Computed values

According to vdW-DF, AlGeO3 (P-31m, No. 162) has a calculated E_g (direct) of 3.499 eV.
At the HSE06 level, the (11-20) surface plane of MgZn3SSe3 (P3m1, No. 156) (film thickness 4.0 Å) shows a calculated E_g (direct) of 3.926 eV.
According to PBEsol, Na3Tl2Br5 (C2/m, No. 12) has a calculated E_g (direct) of 3.293 eV.
According to rev-vdW-DF2, the (110) surface plane of Ca2Nb2O7 (C2/m, No. 12) (film thickness 16.4 Å) has a calculated E_g (direct) of 3.788 eV.
At the HSE12s level, the (0001) surface plane of trigonal Na3InCl6 (P-31c, No. 163) (film thickness 12.4 Å) shows a calculated E_g (direct) of 5.551 eV.
At the HISS level, the (11-20) surface plane of CuCoS2 (R-3m, No. 166) (film thickness 11.6 Å) shows a calculated E_g (direct) of 1.960 eV.
According to HISS, the (010) surface of Ba2CN2I2 (C2/m) (4.7 Å film) has a calculated E_g (direct) of 4.695 eV.
According to HSE06, a (110) film of Tl5BiTe4 (about 9 Å thick (on the ordered crystal's own axes)) has a calculated E_g (direct) of 1.306 eV.
Experiment gives GaTe0.5Se0.5 (alloy, monoclinic, C2/m) a band gap of 1.8 eV (nanostructure, photoluminescence). At the LDA level, ordered GaTe0.5Se0.5 (P3m1, No. 156) shows a calculated E_g (direct) of 0.399 eV.
At the PBEsol level, LiHTe (Pmc21, No. 26) shows a calculated E_g (direct) of 1.872 eV.
At the HSEsol level, Al2TeSe4 (I4/m) shows a calculated E_g (direct) of 2.646 eV and a directionally averaged hole effective mass (harmonic mean) of 0.958 m_0.
Measurements on bulk CdSnO3 (Pnma) find a band gap of 3.0 eV (powder). According to HSEsol, the (010) surface plane of CdSnO3 (P21/m, No. 11) (film thickness 6.5 Å) has a calculated E_g (direct) of 2.556 eV.